Calculated properties

Crystal  Symmetry  System  Functional  Remark  Result  measured
orthorhombic Ta2HfSi6  C222  -  PET-OMat-S (machine-learned potential)  -  E_form -0.45 eV/atom  -
monoclinic Li5TaO5  C2/m  +0.8% axial strain in the [100] direction  optB88-vdW  -  strain energy per atom 0.287 meV atom⁻¹; uniaxial stress (tension positive) 1.139 GPa  -
NaCl-type tin selenide  -  +1.5% axial strain in the [001] direction  PET-OMat-S (machine-learned potential)  -  strain energy per atom 2.048 meV atom⁻¹; uniaxial stress (tension positive) 1.542 GPa  -
SnPtS4  -  sheet  PBE0@PBE  -  calculated smallest direct gap 3.249 eV  -
tetragonal TiFeCoPt  P4mm  ε = +3% along [110], all other strain components zero  PET-OMat-S (machine-learned potential)  -  strain energy per atom 9.883 meV atom⁻¹; uniaxial stress (tension positive) 7.565 GPa  -
rhombohedral SnSiC2  R3m  -  PBEsol  -  E_form 0.39 eV/atom  -
rhombohedral Nb3ReS8  R3m  -  LDA  -  cell volume per atom 17.5 Å3/atom  -
orthorhombic ZnCd2F2Br4  Pmmm  -  PBE0@PBE  -  calculated Eg 3.64 eV  -
orthorhombic titanium orthosilicate  Pmma  -  r²SCAN  doubtful  average electron effective mass 1.39 m0  -
trigonal ScGe2SbTe5  P3m1  -  HSE06  -  calculated Eg 0.65 eV  -
Mg2GeSiN4  P21  +1% biaxial strain in the (010) plane  PBEsol  -  cell volume per atom 11.3 Å3/atom  -
hexagonal Mn6PbCSn3  P63/mmc  -  PBE  -  lattice constant a 5.418 Å; unit cell dimension c 13.92 Å  -
cubic platinum monogermanide  P213  -  WC  -  density of states N(E) averaged over approximately EF ± 0.2 eV 0.310 states/eV per atom  -
tetragonal V2FeAu  P4/mmm  8 GPa  PBEsol  -  ΔV/V0 -3.682 %  -
trigonal Ge2SbInTe5  P3m1  biaxial ε∥ = -1.2%, (0001) plane  rVV10  -  cell volume per atom 31.0 Å3/atom  -
defect chalcopyrite cadmium gallium selenide  I-4  -  PBEsol  -  cell volume per atom 25.3 Å3/atom  volume 25.28 Å³/atom (diffraction)